- CuZn2InS4 [Pmn21, no. 31]: DFT-HSE06 calculated minimum vertical gap between the valence and conduction bands 2.06 eV, calculated band gap in the presence of spin-orbit coupling 2.06 eV
- RbMoO2(AsO4) [Fddd, no. 70]: DFT-HSE06 calculated minimum vertical gap between the valence and conduction bands 4.28 eV, calculated band gap in the presence of spin-orbit coupling 4.28 eV, crystal density 3.97 g/cm³, energy relative to the most stable decomposition products 2 meV atom⁻¹
- two-layer pseudowollastonite (CaSiO3) [C2/c]: DFT-HSE06 calculated minimum vertical gap between the valence and conduction bands 6.58 eV
- Sr3Hg3Bi4 [I-43d, no. 220]: r2SCAN+rVV10 calculated minimum vertical gap between the valence and conduction bands 0.33 eV
- Ag3Hg2In3Te8 [P-4, no. 81]: DFT-HSE06 calculated minimum vertical gap between the valence and conduction bands 0.65 eV, calculated band gap in the presence of spin-orbit coupling 0.40 eV
- CdGaON [Pca21, no. 29]: DFT-HSE06 calculated minimum vertical gap between the valence and conduction bands 1.65 eV, calculated band gap in the presence of spin-orbit coupling 1.65 eV
- NASICON-type NaZr2(PO4)3, spin-paired calculation: DFT-HSE06 calculated minimum vertical gap between the valence and conduction bands 6.27 eV, crystal density 3.17 g/cm³; vs experiment: NaZr2(PO4)3 (R-3c): density 3.2 g/cm³ (ceramic, X-ray density, XRD Rietveld refinement)
- NaNd3GeS7 [P63, no. 173]: DFT-HSE06 (remark: 4f levels left out) calculated minimum vertical gap between the valence and conduction bands 3.10 eV, calculated band gap in the presence of spin-orbit coupling 2.84 eV
- Sc2TiO5 [Cmc21]: DFT-HSE06 calculated minimum vertical gap between the valence and conduction bands 5.02 eV
- CsAg2AuTe2 [C2/m, no. 12]: DFT-HSE06 calculated minimum vertical gap between the valence and conduction bands 1.09 eV
- BaSrInSbO6 [F-43m, no. 216]: DFT-HSE06 calculated minimum vertical gap between the valence and conduction bands 2.87 eV, calculated band gap in the presence of spin-orbit coupling 2.87 eV
- Dy6MoO12 [R-3, no. 148]: DFT-HSE06 (remark: 4f levels left out) calculated minimum vertical gap between the valence and conduction bands 3.58 eV, calculated band gap in the presence of spin-orbit coupling 3.50 eV
- SrCa2O3 [P-3m1]: DFT-HSE06 calculated minimum vertical gap between the valence and conduction bands 5.31 eV
- BaLa2O4 [Pnma, no. 62]: DFT-HSE06 calculated minimum vertical gap between the valence and conduction bands 4.61 eV
- AgCu2PS4 [Pmn21, no. 31]: DFT-HSE06 calculated minimum vertical gap between the valence and conduction bands 2.66 eV, calculated band gap in the presence of spin-orbit coupling 2.48 eV, crystal density 4.33 g/cm³, energy relative to the most stable decomposition products -3 meV atom⁻¹
- Cd2TeO5 [C2/c, no. 15]: DFT-HSE06 calculated minimum vertical gap between the valence and conduction bands 2.25 eV, calculated band gap in the presence of spin-orbit coupling 2.25 eV
- ThCu2P2 [P-3m1, no. 164]: DFT-HSE06 calculated minimum vertical gap between the valence and conduction bands 0.98 eV, calculated band gap in the presence of spin-orbit coupling 0.35 eV
- Pb2TeCl2 [Pnma, no. 62]: DFT-HSE06 calculated minimum vertical gap between the valence and conduction bands 2.22 eV
- CaAl2O4 [P21/c, no. 14]: SCAN calculated minimum vertical gap between the valence and conduction bands 5.26 eV
- Pr2Sn2O7 pyrochlore: DFT-HSE06 (remark: 4f levels left out) calculated minimum vertical gap between the valence and conduction bands 4.38 eV, calculated band gap in the presence of spin-orbit coupling 4.37 eV
- SrMg2N2 [P-3m1, no. 164]: DFT-HSE06 calculated minimum vertical gap between the valence and conduction bands 2.93 eV, calculated band gap in the presence of spin-orbit coupling 2.92 eV
- orthorhombic Sr2Ge [Pnma, no. 62]: DFT-HSE06 calculated minimum vertical gap between the valence and conduction bands 0.81 eV, calculated band gap in the presence of spin-orbit coupling 0.80 eV
- AgMo2SbO8 [C2/m, no. 12]: DFT-HSE06 calculated minimum vertical gap between the valence and conduction bands 2.50 eV
- CoSb2O6 [P-31m, no. 162]: r2SCAN+U calculated minimum vertical gap between the valence and conduction bands 2.51 eV, calculated band gap in the presence of spin-orbit coupling 2.38 eV; vs experiment: CoSb2O6 (P42/mnm): optical gap 1.82 eV (powder, UV-visible spectroscopy)